Computed values

Zr2Be2I in P-6m2 / r2SCAN meta-GGA / total magnetic moment per atom: 0.00 μB/atom
LiPd2Pb in Fm-3m, (111) surface / DFT (PBE) / surface formation energy: 0.73 J m-2
Cu: the Cu(111) surface with 1 F and 2 S added, structure 3fd998 / our DFT code (PBEsol) / energy change from the start: 0.52 eV
B2 HfCo in No. 221 / r2SCAN meta-GGA / maximum on-site magnetic moment: 1.44 μ_B / volume magnetization μ<sub>0M</sub>: 0.35 T / magnitude of the spin polarization at the Fermi level: 63 %
Si(NH)–O–Si dimer capped with Cl (left) and NH<sub>2</sub> (right) at a strain of +2% / DFT (PBE) / steric and strain contribution to the energy: 0.60 eV per dimer
La<sub>2</sub>Ir<sub>2</sub>Al in No. 64 / r2SCAN meta-GGA / formation energy: -0.85 eV/atom
B2 ScRh, (110) slab / r2SCAN meta-GGA / surface formation energy: 1.83 J m-2
HoPdCu4 in Cmmm / r2SCAN meta-GGA / cell volume per atom: 14.9 Å^3/atom
Si: the Si(001) surface with 2 P and 2 H added, structure 0d8880 / r2SCAN meta-GGA / energy change from the start: -3.49 eV
Al/Al(100) (T = 320 K, F = 2 ML/s) / PBE hop and exchange barriers with kinetic Monte Carlo / share of atoms swapped into the seed layer: 0.0 %
CaNiGe<sub>3</sub> in No. 107, (100) slab, spin-unpolarized / r2SCAN+rVV10 / surface formation energy: 0.98 J m-2
LaPdSi<sub>3</sub> in No. 107 / r2SCAN meta-GGA / mass density: 5.96 g/cc / energy relative to competing phases: 6 meV atom⁻¹ / crystal binding energy relative to isolated atoms: 5.13 eV/atom / electronic density of states at the Fermi level N(E<sub>F</sub>): 0.24 per eV per atom
EuZn<sub>2</sub>Sb<sub>2</sub> in No. 164 / r2SCAN+rVV10 (remark: the magnetic order is undecided) / maximum on-site magnetic moment: 6.88 μ_B / volume magnetization μ<sub>0M</sub>: 0.63 T / magnitude of the spin polarization at the Fermi level: 80 % / min(E<sub>non</sub>-FM) − E<sub>FM</sub>: 1 meV per magnetic atom [experiment: saturation moment per atom = 1.44 μB (trigonal CaAl2Si2-type, single crystal, in a saturating field, 2 K, SQUID magnetometry)]
CuInSe<sub>2</sub> containing 10^18 K atoms/cm³, grown at 950 °C, anion richness 0.8 (0 = anion-poor, 1 = anion-rich) and copper share 0.5 / VASP (PBEsol with hybrid band edges) / log₁₀ of the hole density in cm⁻³: 13.05 / log10 of the number of compensating elementary charges per cm³: 20.6 / supersaturation (μ − μ<sub>sat</sub>): 0.475 eV
four-coordinate vacancy in ZrO<sub>2</sub> at a relative chemical potential Δμ(O) of −1.7 eV / our DFT code (r2SCAN, Freysoldt) (remark: Fermi level 2 eV below the conduction edge) / energy cost of forming the defect: 3.61 eV
BaAcPd<sub>2</sub>P<sub>2</sub> in No. 4, (100) slab / r2SCAN meta-GGA / surface formation energy: 0.76 J m-2
BaSbS<sub>3</sub> in No. 14 / r2SCAN+rVV10 / cell volume per atom: 27.2 Å^3/atom
OsPtSi in No. 62, (111) slab / r2SCAN meta-GGA / surface formation energy: 2.31 J m-2
Cs3MgCl5 in I4/mcm / a fit to the RPA's screening (on r2SCAN's bands) / range-separation parameter μ: 1.24 Å⁻¹
Y3Ni2PdTl3 in P-6 / r2SCAN meta-GGA / formation energy: -0.50 eV/atom
TiRe<sub>4</sub>OsN<sub>2</sub> in No. 187, spin-unpolarized / r2SCAN meta-GGA / mass density: 17.38 g/cc / crystal binding energy relative to isolated atoms: 7.09 eV/atom / electronic density of states at the Fermi level N(E<sub>F</sub>): 0.404 per eV per atom
RbVO2(OH)2 in Fdd2 / r2SCAN meta-GGA / total magnetic moment per atom: 0.00 μB/atom
single hole in the corundum polymorph of Al<sub>2</sub>O<sub>3</sub> subjected to +1% and 0% strains / VASP (tuned hybrid, single points) / self-localisation energy: 0.781 eV / energy barrier for hopping: 0.299 eV
cubic BN, doped with 10^18.6 cm⁻³ Be, grown at 1700 °C with anion share 1 and 10^−0.5 bar of hydrogen, annealed at 700 °C / VASP (PBEsol with hybrid band edges) (remark: hydrogen from H2 or its compound with the anion, whichever gives it the lower chemical potential; in holes, at the solubility limit) / log10 of the maximum achievable doping in cm⁻³: 16.17